{"compound": "WMo3", "space_group": "P2/m", "system": "+1.5% biaxial strain in the (001) plane", "method": "PBE", "theoretical band-gap energy [eV]": 0.00}
{"compound": "Mg4HfSiO8", "space_group": "C2/m", "system": "+2% uniaxial strain along [010]", "method": "PBE", "average electron effective mass [m0]": 0.41}
{"compound": "ZnCdSe2", "space_group": "P3m1", "system": "+2.4% biaxial strain in the (0001) plane", "method": "Stillinger-Weber (force field)", "strain energy per atom [meV per atom]": 11.14, "mean in-plane stress σ_∥ (positive = tensile) [GPa]": 2.920}
{"compound": "GaAlN2", "space_group": "P3m1", "system": "+2% biaxial strain in the (0001) plane", "method": "PBE", "mean atomic volume [Å^3/atom]": 11.5}
{"compound": "ordered Ge₀.₅Si₀.₅O₂", "space_group": "Pmn2₁", "system": "under +1.5% shear between [001] and [100]", "method": "r2SCAN", "average electron effective mass [m0]": 0.40}
{"compound": "ScAsSe₂Te", "system": "two-dimensional crystal", "method": "PW91", "remark": "doubtful", "electron affinity [eV]": 4.36}
{"compound": "AsSe", "space_group": "Fm3̄m", "expt.": "As4Se4 (monoclinic, P21/c): formation enthalpy -154 kJ/mol (298.15 K)", "method": "PBEsol", "E_form [eV/atom]": 0.06}
{"compound": "BiSb", "space_group": "Fm3̄m", "method": "PET-OMat-S (machine-learned potential)", "mean atomic volume [Å^3/atom]": 32.8}
{"compound": "WSeTe", "space_group": "P6₃mc", "method": "PBE+D3(BJ)", "lattice parameter a [angstrom]": 3.387, "cell length c [angstrom]": 13.24, "ρ [g/cc]": 9.858, "average nearest-neighbor distance [angstrom]": 2.603, "minimum first-shell distance around W [angstrom]": 2.545, "d_max from W to its first coordination shell [angstrom]": 2.717}
{"compound": "Ba2SrZr3O9", "space_group": "P4/mmm", "method": "rigid-ion Morse (force field)", "K_0 [GPa]": 181}
{"compound": "KAgO", "space_group": "F4̄3m", "method": "PBE", "C11 [GPa]": 93.07, "C12 [GPa]": 15.52, "C44 [GPa]": -177.0}
{"compound": "Ta₅MoN₆", "space_group": "P6̄m2", "system": "ε_biax = +2.4% in the (0001) plane", "method": "PBEsol", "theoretical band-gap energy [eV]": 0.00}
{"compound": "ordered W₀.₅Mo₀.₅Si₂", "space_group": "P2", "system": "(010) biaxial strain, ε_∥ = +1.6%, ε_⊥ = 0", "method": "MS2", "remark": "doubtful: the gap is so narrow that the bands may be crossed or inverted", "theoretical direct gap E_g,dir [eV]": 0.658}
{"compound": "NaCl-type SnAs", "method": "vdW-DF-C09", "mean atomic volume [Å^3/atom]": 24.2}
{"compound": "rock-salt VC", "space_group": "Fm-3m", "method": "PBEsol", "remark": "without LO-TO splitting", "highest optical phonon frequency at Γ [cm^-1]": 573}
{"compound": "NaO", "space_group": "P4₂/mmc", "expt.": "NaO (P-62m): volume 12.40 Å³/atom (diffraction)", "method": "PET-OMAD-S (machine-learned potential)", "mean atomic volume [Å^3/atom]": 16.1}